{"formula": "monoclinic Mn3AsCl2Br", "sg": "Pm, #6", "case": "-1.5% (010) biaxial strain, out-of-plane dimension fixed", "xc": "LDA", "electronic density of states near the Fermi level (within about 0.2 eV) [states/eV per atom]": 0.739, "spin polarization around the Fermi energy [%]": -88.61, "highest spin moment of any atom [Bohr magnetons]": 4.452}
{"formula": "tetragonal Pd5SnTe2", "sg": "I4/mmm, #139", "case": "+2% (001) biaxial strain, out-of-plane dimension fixed", "xc": "LDA", "electronic density of states near the Fermi level (within about 0.2 eV) [states/eV per atom]": 0.478}
{"formula": "YIrAl", "sg": "P-62m", "xc": "PBEsol+SOC", "electronic density of states near the Fermi level (within about 0.2 eV) [states/eV per atom]": 0.663}
{"formula": "tetragonal Mo5Ni4", "sg": "I4/mmm, #139", "case": "+2% uniaxial deformation along [110], cell otherwise fixed", "xc": "r2SCAN", "electronic density of states near the Fermi level (within about 0.2 eV) [states/eV per atom]": 0.916, "strain-induced change in total energy [meV per atom]": 5.054, "uniaxial stress σ (positive in tension) [GPa]": 6.209}
{"formula": "hexagonal YbAu2", "sg": "P6/mmm, #191", "xc": "PBEsol", "electronic density of states near the Fermi level (within about 0.2 eV) [states/eV per atom]": 0.258, "mean Fermi speed [10⁵ m/s]": 9.396, "Voigt–Reuss–Hill shear modulus [GPa]": 18.24, "modulus of elasticity (Hill average) [GPa]": 50.81, "elastic constant C11 [GPa]": 160.8, "elastic constant C12 [GPa]": 141.5}
{"formula": "orthorhombic Cu2Au3Sn", "sg": "Cmmm, #65", "xc": "SCAN+rVV10", "electronic density of states near the Fermi level (within about 0.2 eV) [states/eV per atom]": 0.285}
{"formula": "monoclinic Rb2NbBr2I4", "sg": "C2/m, #12", "case": "+1% uniaxial strain parallel to [100]", "xc": "r2SCAN", "electronic density of states near the Fermi level (within about 0.2 eV) [states/eV per atom]": 1.019}
{"formula": "HfNbCSn", "sg": "P-3m1", "xc": "LDA", "electronic density of states near the Fermi level (within about 0.2 eV) [states/eV per atom]": 0.364}
{"formula": "monoclinic CoRh2Se4", "sg": "C2/m, #12", "case": "strained +5.4% in shear between [001] and [010]", "xc": "BEEF-vdW", "electronic density of states near the Fermi level (within about 0.2 eV) [states/eV per atom]": 0.665, "spin polarization around the Fermi energy [%]": -17.92, "highest spin moment of any atom [Bohr magnetons]": 0.667}
{"formula": "hexagonal close-packed Al", "case": "+1.6% uniaxial strain parallel to [0001]", "xc": "r²SCAN+D3(BJ)", "electronic density of states near the Fermi level (within about 0.2 eV) [states/eV per atom]": 0.383, "mean Fermi speed [10⁵ m/s]": 15.16}
{"formula": "In3AlN3Sb", "sg": "P3m1", "xc": "HSE06", "electronic density of states near the Fermi level (within about 0.2 eV) [states/eV per atom]": 0.135}
{"formula": "trigonal AlMoN2", "sg": "P-3m1, #164", "xc": "PBEsol", "electronic density of states near the Fermi level (within about 0.2 eV) [states/eV per atom]": 0.284, "mean Fermi speed [10⁵ m/s]": 6.288}
{"formula": "Heusler MnCo2Ge", "xc": "r2SCAN", "electronic density of states near the Fermi level (within about 0.2 eV) [states/eV per atom]": 0.322, "mean Fermi speed [10⁵ m/s]": 5.362, "spin polarization around the Fermi energy [%]": 77.46, "highest spin moment of any atom [Bohr magnetons]": 3.254, "observed": "ordered moment 3.6 μB (L21, for Mn)"}
{"formula": "hexagonal BaRh3Pb2", "sg": "P6/mmm, #191", "xc": "r²SCAN+SOC", "electronic density of states near the Fermi level (within about 0.2 eV) [states/eV per atom]": 0.404}
{"formula": "hexagonal Ni7Ge", "sg": "P-6m2, #187", "xc": "r2SCAN", "electronic density of states near the Fermi level (within about 0.2 eV) [states/eV per atom]": 1.224, "spin polarization around the Fermi energy [%]": -69.90, "highest spin moment of any atom [Bohr magnetons]": 0.791}
{"formula": "trigonal W2AgTe4", "sg": "P3m1, #156", "case": "same cell size and shape as Nb2AgTe4", "xc": "HSE06", "electronic density of states near the Fermi level (within about 0.2 eV) [states/eV per atom]": 0.402}
{"formula": "trigonal CoAuCu3In", "sg": "P3m1, #156", "xc": "HSEsol", "electronic density of states near the Fermi level (within about 0.2 eV) [states/eV per atom]": 0.269, "spin polarization around the Fermi energy [%]": -10.90, "highest spin moment of any atom [Bohr magnetons]": 2.012}
{"formula": "Co3Ga2Al2", "sg": "R-3m", "xc": "PBEsol", "electronic density of states near the Fermi level (within about 0.2 eV) [states/eV per atom]": 0.698}
{"formula": "tetragonal Nb7Cr", "sg": "I4/mmm, #139", "xc": "HSE06", "electronic density of states near the Fermi level (within about 0.2 eV) [states/eV per atom]": 1.079}
{"formula": "HfWTi3C5", "sg": "R3m", "case": "at 6 GPa", "xc": "r2SCAN", "electronic density of states near the Fermi level (within about 0.2 eV) [states/eV per atom]": 0.214}
{"formula": "hexagonal GaS", "sg": "P63/mmc, #194", "case": "wurtzite input cell", "xc": "MVS", "remark": "doubtful", "electronic density of states near the Fermi level (within about 0.2 eV) [states/eV per atom]": 0.368}
{"formula": "CoAg2Cu2", "sg": "I4/mmm", "case": "+2% biaxial strain in the (001) plane, other dimensions held", "xc": "LDA", "electronic density of states near the Fermi level (within about 0.2 eV) [states/eV per atom]": 0.814, "spin polarization around the Fermi energy [%]": -63.80, "highest spin moment of any atom [Bohr magnetons]": 1.378, "orbital magnetic moment μL of the most magnetic species [Bohr magnetons]": 0.114, "strain-induced change in total energy [meV per atom]": 10.86, "average in-plane stress (tensile positive) [GPa]": 6.400}
{"formula": "hexagonal VNiGe", "sg": "P-6m2, #187", "case": "strained +1.5% in shear between [0001] and [1-100]", "xc": "PBEsol", "electronic density of states near the Fermi level (within about 0.2 eV) [states/eV per atom]": 1.067, "mean Fermi speed [10⁵ m/s]": 1.826, "strain-induced change in total energy [meV per atom]": 0.732, "τ_shear [GPa]": 1.246}
{"formula": "monoclinic MoP2", "sg": "C2/m, #12", "case": "+2.4% uniaxial deformation along [001], cell otherwise fixed", "xc": "OFR2", "electronic density of states near the Fermi level (within about 0.2 eV) [states/eV per atom]": 0.238}
{"formula": "Ti5Al2C3 MAX phase", "case": "under biaxial strain of +2% in the (11-20) plane", "xc": "optB88-vdW", "electronic density of states near the Fermi level (within about 0.2 eV) [states/eV per atom]": 0.352}
{"formula": "hexagonal Co5Al", "sg": "P-62m, #189", "case": "+2% (0001) biaxial strain, out-of-plane dimension fixed", "xc": "MS-PBEl", "electronic density of states near the Fermi level (within about 0.2 eV) [states/eV per atom]": 0.788, "spin polarization around the Fermi energy [%]": -56.75, "highest spin moment of any atom [Bohr magnetons]": 1.697}
{"formula": "Fe7InN2", "sg": "Fm-3m", "case": "+0.75% biaxial strain in the (001) plane", "xc": "r2SCAN", "electronic density of states near the Fermi level (within about 0.2 eV) [states/eV per atom]": 0.670, "spin polarization around the Fermi energy [%]": -76.75, "highest spin moment of any atom [Bohr magnetons]": 3.133}
{"formula": "stannite Cu2MnSnS4", "sg": "I-42m, #121", "xc": "SCAN", "electronic density of states near the Fermi level (within about 0.2 eV) [states/eV per atom]": 0.056, "spin polarization around the Fermi energy [%]": 35.11, "highest spin moment of any atom [Bohr magnetons]": 4.234, "observed": "ordered moment 4.28 μB (for Mn, at 2 K, by neutron diffraction, on a single crystal)"}
{"formula": "CaIn2Sb", "sg": "P4/mmm", "case": "at 4.5 GPa", "xc": "HSE06", "electronic density of states near the Fermi level (within about 0.2 eV) [states/eV per atom]": 0.440}
{"formula": "tetragonal U2Cu2In", "sg": "P4/mbm, #127", "xc": "LDA", "remark": "not the ground state", "electronic density of states near the Fermi level (within about 0.2 eV) [states/eV per atom]": 2.255, "spin polarization around the Fermi energy [%]": 62.06, "highest spin moment of any atom [Bohr magnetons]": 2.047}
{"formula": "cubic HfAgZn2", "sg": "Fm-3m, #225", "xc": "HSE06", "electronic density of states near the Fermi level (within about 0.2 eV) [states/eV per atom]": 0.373, "mean Fermi speed [10⁵ m/s]": 6.591}
{"formula": "LaNiAs2", "sg": "P4/nmm", "case": "+2% biaxial strain in the (001) plane", "xc": "HSE06", "electronic density of states near the Fermi level (within about 0.2 eV) [states/eV per atom]": 0.379, "strain-induced change in total energy [meV per atom]": 7.928, "average in-plane stress (tensile positive) [GPa]": 3.051}